Calculated properties

| compound | symmetry | system | theory | remark | highest optical phonon frequency at Γ [cm⁻¹] | measured |
|---|---|---|---|---|---|---|
| trigonal Se | P3221 | - | PBE+D3(BJ) | without LO-TO splitting | 202 | highest zone-centre phonon = 233 cm⁻¹ (trigonal, vibrational spectroscopy) |
| indium(II) telluride (InTe) | P6$_{3}$/mmc, no. 194 | under uniaxial strain of -0.8% in the [11$\bar{2}$0] direction | CHGNet 0.3.0+D3(BJ) (machine-learned potential) | without LO-TO splitting | 176 | - |
| AlGaInSb$_{3}$ | Imm2, no. 44 | [010], [100] shear strain component = +1.5% | PET-OMat-S (machine-learned potential) | without LO-TO splitting | 306 | - |
| PtSnSe$_{4}$ | - | isolated sheet | PET-MAD-S 1.6 (machine-learned potential) | without LO-TO splitting | 222 | - |
| boron nitride (BN) | P$\bar{6}$m2, no. 187 | (0001) in-plane biaxial strain of +2%, no out-of-plane cell relaxation | rev-vdW-DF2 | without LO-TO splitting | 1242 | unstrained BN (hexagonal, AA' stacking, P63/mmc): highest zone-centre phonon = 1366 cm⁻¹ (Raman spectroscopy) |
| NaRbGeF$_{6}$ | P3m1, no. 156 | - | SevenNet-l3i5 (machine-learned potential) | without LO-TO splitting | 574 | - |
| monoclinic nickel diphosphide | - | - | LDA | without LO-TO splitting | 475 | - |
| NiCu2 | I4/mmm | - | r²SCAN | without LO-TO splitting | 257 | - |
| zinc-blende InAs | F-43m | +3% biaxial strain in the (110) plane | GGA-PBE | without LO-TO splitting | 194 | unstrained InAs (F-43m): highest zone-centre phonon = 217 cm⁻¹ (at room temperature, by Raman scattering) |
| GaAlCO | P3m1 | +3.6% uniaxial strain along [0001] | GGA-PBEsol | without LO-TO splitting | 661 | - |
| Al4AsSb3 | R3m | +3% biaxial strain in the (0001) plane, other dimensions held | GGA-PBEsol | without LO-TO splitting | 336 | - |
| PtPd$_{2}$Fe | Pmmm, no. 47 | - | EAM (force field) | without LO-TO splitting | 235 | - |
| Sr$_{2}$BaO$_{3}$ | P$\bar{3}$m1, no. 164 | under uniaxial strain of -3% in the [0001] direction | GGA-PBEsol | without LO-TO splitting | 424 | - |
| Ni$_{2}$Fe | I4/mmm, no. 139 | - | PET-OMat-S (machine-learned potential) | without LO-TO splitting | 281 | - |
| CoMnB$_{2}$ | I$\bar{4}$m2, no. 119 | - | PET-OMat-S (machine-learned potential) | without LO-TO splitting | 738 | - |
| anti-K2NiF4-type Ca$_{4}$Sb$_{2}$O | - | - | r²SCAN | without LO-TO splitting | 352 | - |